- P2 Rb2 Se6 Zn1 (space group P1̄, triclinic): HSE06 hybrid DFT calculated widest gap near the Fermi level 2.726 eV, calculated gap between filled and empty levels 2.726 eV
- Bi3 Mg4 Rb1 (space group P4/mmm, tetragonal), point defect Sr_Rb, 1 in every 4 substituted: HSE06 hybrid DFT calculated widest gap near the Fermi level 0.595 eV, calculated gap between filled and empty levels 0.000 eV
- lanthanum fluorosulfide (LaSF) (space group Pnma, orthorhombic), point defect Se_S, 25% Se substitution: rMS-RPBEl calculated widest gap near the Fermi level 3.260 eV, calculated gap between filled and empty levels 3.260 eV [expt.: undoped LaSF (P4/nmm): band gap 2.71 eV (powder, diffuse reflectance)]
- PdTeI2, S substituting for I (2-fold site) in a sheet, 6.25% S: GGA-PBEsol calculated widest gap near the Fermi level 0.432 eV, calculated gap between filled and empty levels 0.000 eV
- 2H-tungsten diselenide (space group P6₃/mmc, hexagonal): HISS calculated widest gap near the Fermi level 1.550 eV, calculated gap between filled and empty levels 1.550 eV [expt.: band gap 1.2 eV (2H, bulk, indirect)]
- AuAgF6 (space group P312), neutral Cu interstitial, 24-atom cell: DD-PBE0 (remark: doubtful) calculated widest gap near the Fermi level 0.455 eV
- black P (space group Cmce), Br substituting for P, 1 in 24: DFT-LDA calculated widest gap near the Fermi level 0.257 eV, calculated gap between filled and empty levels 0.000 eV [expt.: undoped P (black phosphorus, Cmce): band gap 0.3 eV (direct)]
- MgCd2HgTe4 (space group I-42m): r²SCAN50 calculated widest gap near the Fermi level 3.629 eV, calculated gap between filled and empty levels 3.629 eV
- aluminum niobate (AlNbO₄) (space group P2/c, monoclinic), point defect Zn_Al, 1 in every 8 substituted: HSEsol calculated widest gap near the Fermi level 4.415 eV, calculated gap between filled and empty levels 0.000 eV, net spin moment of the cell 1 μB, largest spin moment on one atom 0.090 μB
- As2 Ga3 Sb1 (space group P31m, trigonal), point defect Te_As (site 2 of 2), 1 in every 12 substituted: HSE06 hybrid DFT calculated widest gap near the Fermi level 0.319 eV, calculated gap between filled and empty levels 0.000 eV
- CdSiP2 (space group I-42d), Fe substituting for Cd, 1 in 10: HISS calculated widest gap near the Fermi level 2.147 eV, calculated gap between filled and empty levels 2.147 eV, net spin moment of the cell 4 μB, largest spin moment on one atom 3.568 μB [expt.: undoped CdSiP2 (I-42d): band gap 2.2 eV]
- Ge1 Hg2 Te4 (space group I4̄, tetragonal), point defect Al_Hg (site 2 of 2), 1 in every 10 substituted: HSE06 hybrid DFT calculated widest gap near the Fermi level 0.769 eV, calculated gap between filled and empty levels 0.000 eV [expt.: undoped Ge1 Hg2 Te4 (I-4): band gap 0.4 eV (polycrystal, Goldsmid-Sharp estimate from the measured Seebeck maximum)]